DFT results

Task: estimate the r2SCAN meta-GGA result for spinel cobalt chromite.
Answer: atomization energy per atom 5.41 eV/atom

Q: What does AM05 give for cubic Co₂FeSi [Fm3̄m, No. 225]?
A: The formation enthalpy is -0.41 eV/atom.
Experimentally, it has a formation enthalpy of -154 kJ/mol, or -0.398 eV/atom (powder, 298 K, high-temperature direct synthesis calorimetry).

Q: What does optB86b-vdW give for tetragonal Cs₅P₅Se₁₂ [P4̄, No. 81]?
A: The cell volume per atom is 32.6 Å³ per atom.
As measured, Cs5P5Se12 (P-4) has a volume of 33.46 Å³/atom (292 K, diffraction).

Q: What does HSE06 hybrid DFT give for hexagonal Li₃N (lithium nitride) [P6/mmm, No. 191]?
A: The cell volume per atom is 10.8 Å³ per atom.
Measurements on it find a volume of 11.36 Å³/atom (diffraction).

Task: estimate the r2SCAN+rVV10 result for tetragonal UAs₂ (uranium diarsenide) [P4/nmm, No. 129].
Answer: a 3.972 Å and c 8.202 Å
In the lab, it shows a = 3.954, c = 8.116 Å (Cu2Sb type (C38), X-ray powder diffraction).

Q: What does DFT (PBE) give for cadmium tin phosphide chalcopyrite?
A: The formation enthalpy is -0.12 eV/atom.
Experimentally, it has a formation enthalpy of -0.233 eV/atom.

Task: estimate the r2SCANh result for orthorhombic IrGe [Pnma, No. 62].
Answer: a 5.567 Å, length of lattice vector b 3.533 Å and c 6.282 Å
In experiments on IrGe (Pnma), a = 5.611, b = 3.49, c = 6.281 Å (diffraction, on the paper's own axes).

Q: What does vdW-DF3-opt2 give for eulytite-type bismuth germanate?
A: The cell volume per atom is 15.4 Å³ per atom.
Experimentally, it has a volume of 15.34 Å³/atom (diffraction).

Task: estimate the HSEsol result for t-tellurium.
Answer: a 4.451 Å and c 5.859 Å
In experiments on Te (P3121), a = 4.457, c = 5.929 Å (selenium type, hexagonal).

Q: What does r2SCAN0 give for rhombohedral AgAsSe₂ [R3̄m, No. 166] (r²SCAN-relaxed geometry)?
A: The calculated lowest direct bandgap is 1.90 eV.
In experiments on AgAsSe2 (rocksalt (B1), Fm-3m), the band gap is 0.9 eV.

Q: What does HSEsol give for CsDyZnTe3 [Cmcm]?
A: The cell volume per atom is 35.3 Å³ per atom.
Experiment gives it a volume of 35.46 Å³/atom (153 K, diffraction).

Task: estimate the vdW-DF3-opt2 result for ZrPt [Cmcm].
Answer: formation enthalpy -1.13 eV/atom
In the lab, it shows a formation enthalpy of -190 kJ/mol.

Task: estimate the QSGW result for orthorhombic strontium plumbate (r²SCAN-relaxed geometry).
Answer: calculated band gap 2.28 eV
When SrPbO3 (Pnma) is measured, the band gap is 1.76 eV (optical).

Q: What does OFR2 give for AsSeI [P21/c]?
A: The cell volume per atom is 30.2 Å³ per atom.
In the lab, AsSeI (P21/c) shows a volume of 30.09 Å³/atom (diffraction).

Q: What does rVV10 give for B3 beryllium sulfide?
A: The formation enthalpy is -1.14 eV/atom.
Experiment gives it a formation enthalpy of -56.1 kcal/mol, or -1.22 eV/atom (sphalerite, powder).

Task: estimate the revPBE+D3 result for orthorhombic CoB (cobalt monoboride) [Pnma, No. 62].
Answer: magnetic moment 0.00 μB/atom